Calculated properties

With DFT (r2SCAN), we obtain for Tl2PdCa (space group Cmcm) a formation energy of -0.47 eV per atom.

With r²SCAN+rVV10, we obtain for W3C15As2O15 (space group P-1) a formation energy of -0.65 eV per atom.

With DFT (r2SCAN), we obtain for Ti3MgN4 (space group Cmmm) a formation energy of -1.77 eV per atom.

With DFT (r2SCAN), we obtain for ScZr4Ge3 (space group I4/mcm) a formation energy of -0.81 eV per atom.

As measured, Pt3Sc (Pm-3m) has a formation enthalpy of -380 kJ/mol. Calculations on L12 Pt3Sc (space group Pm-3m) with revTPSS yield a formation energy of -1.04 eV per atom.

Calculations on CuIrTe4 (space group P2/m) with r²SCAN+rVV10 yield a formation energy of -0.16 eV per atom.

Calculations on PdIn7V7O32S (space group P1) with r²SCANh yield a formation energy of -2.12 eV per atom.

Calculations on Cu4Bi2Sb2O4S5 (space group I4/mmm) with r²SCAN+rVV10 yield a formation energy of -0.68 eV per atom.

Calculations on LiAlSi2O3N2 (space group P63/mmc) with DFT (r2SCAN) yield a formation energy of -2.03 eV per atom.

With hybrid DFT (HSE06), we obtain for PdCd20Se21 (space group C2/m) a formation energy of -0.58 eV per atom.

Calculations on Ni2Ga3 (space group P-3m1) with DFT (r2SCAN) yield a formation energy of -0.42 eV per atom.

Calculations on CuNiSc (space group I4mm) with DFT (r2SCAN) yield a formation energy of -0.26 eV per atom.